First-principles data

ordered Sn₀.₅Ge₀.₅N (Ima2) was studied in PBE+D3, where its mh* (harmonic average over directions) equals 0.622 mₑ.
Within PBEsol, ordered Mg₂Cd₀.₅Zn₀.₅As₂ (Pm) is found to have an a-axis lattice constant of 6.728 angstrom, a b of 4.196 angstrom, a lattice parameter c of 7.294 angstrom, a ρ of 4.635 g/cm3, a mean nearest-neighbor separation of 2.631 angstrom and a lattice angle β of the conventional cell of 90.45 degrees.
La2PtAlPb2 (Imm2) was studied in PBE (remark: without LO-TO splitting), where its top zone-centre optical mode equals 296 cm⁻¹.
Within PET-MAD-S 1.6 (machine-learned potential), ordered Hf₀.₅Zr₀.₅N (P6̄m2) (+1.2% uniaxial strain parallel to [0001]) is found to have a wavenumber of the lowest-lying optical phonon at the Brillouin zone centre (negative if imaginary) of 149.8 cm⁻¹.
Within PBEsol, Ir₃TiO₈ (C2/m) (+2.4% uniaxial strain parallel to [010]) is found to have a cell volume per atom of 10.6 Å3/atom.
Sc2AsPO8 (I-4m2) (+3% uniaxial strain along [100]) was studied in PBE, where its mh* (harmonic average over directions) equals 3.129 mₑ, its elastic strain energy equals 5.319 meV per atom and its applied uniaxial stress (σ > 0 for tension) equals 4.876 GPa.
Measurements on unstrained BiNaO2 (C2/c) find a volume of 15.60 Å³/atom (diffraction). Within PBE, BiNaO₂ (R3̄m) (under biaxial strain of +1.5% in the (101̄0) plane) is found to have a cell volume per atom of 15.9 Å3/atom.
Ir2Pt2GeSi3 (Pm) (+3% uniaxial strain along [100], other dimensions held) was studied in r2SCAN, where its DOS within ~0.2 eV of EF equals 0.161 states/eV per atom, its elastic strain energy equals 15.67 meV per atom and its applied uniaxial stress (σ > 0 for tension) equals 10.66 GPa.
SrSn3 (Pm-3m) was studied in r2SCAN, where its cell volume per atom equals 28.4 Å3/atom.
Within MACE-MPA-0 (machine-learned potential), WTaGe2Si2 (P4mm) (remark: without LO-TO splitting) is found to have a top zone-centre optical mode of 305 cm⁻¹.
Within PBEsol, SnTiBa₂O₆ (P4/mmm) is found to have a calculated direct gap Eg,dir of 2.914 eV.
Within PET-OMAD-S (machine-learned potential), CsKClI (R3m) is found to have a cell volume per atom of 41.6 Å3/atom.
Within r2SCAN+D3(BJ), zinc germanium nitride (P6̄m2) is found to have a DOS within ~0.2 eV of EF of 0.313 states/eV per atom.
In experiments on ZnSe (F-43m), the band gap is 2.58 eV (298 K). Within PBE+U, zinc(II) selenide is found to have a calculated band gap of 1.53 eV.
YSc (P-6m2) (+2.4% biaxial strain in the (0001) plane, other dimensions held) was studied in SCAN, where its DOS within ~0.2 eV of EF equals 1.956 states/eV per atom, its average Fermi velocity equals 2.429 10⁵ m/s, its elastic strain energy equals 9.863 meV per atom and its mean in-plane normal stress in the tension-positive convention equals 2.559 GPa.
Within r2SCAN, calcite-type sodium nitrate (at p = 2 GPa) (remark: doubtful) is found to have a mh* (harmonic average over directions) of 6.565 mₑ.
MoCrO₆ (P4/n) was studied in PBE (remark: doubtful), where its ΔHf equals -1.69 eV/atom.
Within HSE06, a 2D sheet of CdSb₂SnS₆ is found to have a calculated direct gap Eg,dir of 2.038 eV.
Within PBE+D3, pyrite-type MgTe2 (Pa-3) (+3% biaxial strain in the (111) plane) is found to have a calculated direct gap Eg,dir of 1.156 eV.
Within LDA, CoCuSb6 (Pmn21) (+3% uniaxial strain along [010]) is found to have a DOS within ~0.4 eV of EF of 0.512 states/eV per atom, an elastic strain energy of 4.010 meV per atom and an applied uniaxial stress (σ > 0 for tension) of 1.705 GPa.
TiVP4O14 (P1) (+2% biaxial strain in the (001) plane) was studied in PBE, where its cell volume per atom equals 13.7 Å3/atom.
Within PBEsol, NaZnHCl2 (Pmmm) is found to have a ΔHf of -0.97 eV/atom.
Within HSE06, a 2D sheet of GeBi₂Te₄ is found to have a calculated direct gap Eg,dir of 1.565 eV.
AuLi₂Ge (F4̄3m) (+1.6% [001] uniaxial strain, lateral dimensions fixed) was studied in RPBE, where its calculated band gap equals 0.00 eV.
Within WC, Sn₂V₃Nb₃ (R32) (under biaxial strain of +0.8% in the (0001) plane) is found to have a DOS within ~0.2 eV of EF of 1.318 states/eV per atom, an elastic strain energy of 1.023 meV per atom and a mean in-plane normal stress in the tension-positive convention of 1.518 GPa.
Al₃PAs₂ (P3m1) (under biaxial strain of +1% in the (112̄0) plane) was studied in PBEsol, where its mh* (harmonic average over directions) equals 0.274 mₑ.
Within PET-MAD-S 1.6 (machine-learned potential), MoTi₃Si₃Ge (Pmm2) (under biaxial strain of -2.4% in the (001) plane) is found to have a cell volume per atom of 14.4 Å3/atom.
eskolaite (chromium(III) oxide) (under biaxial strain of +0.5% in the (112̄0) plane) was studied in PBE, where its total magnetic moment per atom equals 0.00 μB per atom.
hcp osmium was studied in rev-vdW-DF2, where its wavenumber of the lowest-lying optical phonon at the Brillouin zone centre (negative if imaginary) equals 164.9 cm⁻¹.
Within r2SCAN, Zn₂CoK₃F₉ (C2/m) is found to have a total magnetic moment per atom of 0.20 μB per atom.
AlB₂N₃ (Imm2) (sheared by +2.25% between the [010] and [001] axes) was studied in PBE (remark: without LO-TO splitting), where its top zone-centre optical mode equals 944 cm⁻¹.
Within PBE, ScGa2AlN4 (Pm) is found to have a wavenumber of the lowest-lying optical phonon at the Brillouin zone centre (negative if imaginary) of 139.0 cm⁻¹.